First-principles data

Within r²SCAN, InZr₃N₂ in P6₃/mmc is found to have a calculated band gap of 0.00 eV. Within DD-RSH-CAM with spin-orbit coupling, BaZnOS in Cmcm is found to have a calculated band gap of 4.17 eV. When it is measured, the band gap is 3.9 eV (powder, diffuse reflectance). Within HSE06, BaYCuSe3 in Cmcm is found to have a calculated band gap of 1.81 eV. Within r²SCAN, Mn₃Ag in Pm3̄m is found to have a calculated band gap of 0.00 eV. NaInCl3 in P21 was studied in HSE06, where its calculated band gap equals 3.33 eV. Within HSE06, AgGaCr₄S₈ in F4̄3m is found to have a calculated band gap of 1.81 eV. Within r²SCAN, Pd₃Pb₂Te in Cmcm is found to have a calculated band gap of 0.00 eV. YHf₃N₄ in P6₃/mmc was studied in r²SCAN, where its calculated band gap equals 0.00 eV.